DFT results

Q: What does r²SCAN give for monoclinic Ca$_{2}$TiSnO$_{6}$ in #14?
A: The theoretical band gap is 3.72 eV.

Q: What does r2SCAN+rVV10 give for monoclinic As$_{4}$S$_{4}$ in #15?
A: The theoretical band gap is 1.86 eV.
When As4S4 (realgar, P21/c) is measured, the band gap is 2.5 eV.

Task: estimate the DD-r2SCANH with spin-orbit coupling result for rhombohedral BaAl$_{2}$Sb$_{2}$O$_{7}$ in #155.
Answer: theoretical band gap 5.76 eV

Q: What does HSE give for orthorhombic Bi$_{2}$Se$_{3}$ in #62?
A: The theoretical band gap is 1.53 eV.
When Bi2Se3 (tetradymite, R-3m) is measured, the band gap is 0.27 eV (298 K).

Task: estimate the r²SCAN result for hexagonal ZrNi$_{2}$Zn$_{3}$ in #191.
Answer: theoretical band gap 0.00 eV

Task: estimate the r²SCAN result for cubic ordered Mg$_{0.75}$Zn$_{0.25}$S in #215.
Answer: theoretical band gap 3.59 eV

Task: estimate the DD-r2SCANH with spin-orbit coupling result for orthorhombic Sr$_{3}$Hf$_{2}$O$_{7}$ in #68.
Answer: theoretical band gap 6.88 eV

Task: estimate the HSE result for monoclinic OsAsP in #10.
Answer: theoretical band gap 1.15 eV

Q: What does HSE06+D3 give for orthorhombic Bi$_{2}$S$_{3}$ in #62?
A: The theoretical band gap is 1.86 eV.
In experiments on Bi2S3 (Pnma), the band gap is 1.3 eV (298 K).

Task: estimate the HSEsol result for monoclinic Tl$_{3}$P$_{11}$ in #8.
Answer: theoretical band gap 0.67 eV

Task: estimate the HSE result for hexagonal Cu$_{3}$Nb$_{7}$O$_{19}$ in #176.
Answer: theoretical band gap 1.72 eV

Q: What does HSE give for InAsSe in Pnma?
A: The theoretical band gap is 1.20 eV.

Q: What does HSE give for orthorhombic TlTaSe$_{3}$ in #62?
A: The theoretical band gap is 0.63 eV.

Q: What does DD-r2SCANH with spin-orbit coupling give for rhombohedral Sr$_{3}$Sc$_{4}$O$_{9}$ in #146?
A: The theoretical band gap is 6.07 eV.

Q: What does r2SCAN+rVV10 give for tetragonal Pr$_{4}$SiSe$_{3}$ in #139 (remark: 4f levels left out)?
A: The theoretical band gap is 0.00 eV.

Task: estimate the HSE06+D3 result for orthorhombic GeS in Pnma.
Answer: theoretical band gap 1.78 eV
Measurements on it find a band gap of 1.8 eV (orthorhombic).

Task: estimate the HSE result for monoclinic HgTeO$_{4}$ in #15.
Answer: theoretical band gap 3.50 eV

Q: What does r²SCAN give for tetragonal Hf$_{5}$In in #123?
A: The theoretical band gap is 0.00 eV.

Q: What does DD-r2SCANH give for rhombohedral NaSmTe$_{2}$ in #166 (remark: 4f levels left out)?
A: The theoretical band gap is 2.17 eV.

Task: estimate the r²SCAN result for hexagonal CeNiGa in #189.
Answer: theoretical band gap 0.00 eV

Q: What does HSE give for orthorhombic MgAl$_{2}$GeN$_{4}$ in #31?
A: The theoretical band gap is 4.84 eV.

Task: estimate the r²SCAN result for tetragonal Hf$_{4}$MnZn$_{3}$ in #123.
Answer: theoretical band gap 0.00 eV

Task: estimate the HSE result for orthorhombic AgTe$_{5}$ in #63.
Answer: theoretical band gap 0.00 eV

Task: estimate the HSE result for cubic Cu$_{3}$VS$_{4}$ in #215.
Answer: theoretical band gap 2.05 eV
Measurements on it find an optical gap of 1.3 eV (at an unstated temperature, by infrared absorption).

Q: What does r²SCAN give for orthorhombic Er$_{2}$NiGe in #38 (remark: 4f levels left out)?
A: The theoretical band gap is 0.00 eV.

Task: estimate the r2SCANh result for perovskite NdGaO$_{3}$ (remark: 4f levels left out).
Answer: theoretical band gap 5.58 eV
Experimentally, it has a band gap of 3.8 eV (single crystal).

Q: What does GW (G₀W₀@r2SCAN) give for tetragonal MgZnSi$_{2}$P$_{4}$ in #82 (start: r²SCAN)?
A: The theoretical band gap is 2.20 eV.

Q: What does r²SCAN give for ScHf4TaGe4 in Pm?
A: The theoretical band gap is 0.00 eV.

Q: What does HSE give for tetragonal CaAgF$_{4}$ in #140?
A: The theoretical band gap is 3.20 eV.

Q: What does DD-r2SCANH with spin-orbit coupling give for MgZn3O4 in Cm?
A: The theoretical band gap is 4.24 eV.
Experimentally, MgZn3O4 (alloy, P63mc) has a band gap of 3.83 eV (film, optical absorption).

Task: estimate the HSE result for tetragonal Ag$_{2}$MgGeS$_{4}$ in #111.
Answer: theoretical band gap 1.67 eV

Task: estimate the r2SCAN+rVV10 result for PbSc3N in Pm-3m, No. 221 (no spin).
Answer: theoretical band gap 0.00 eV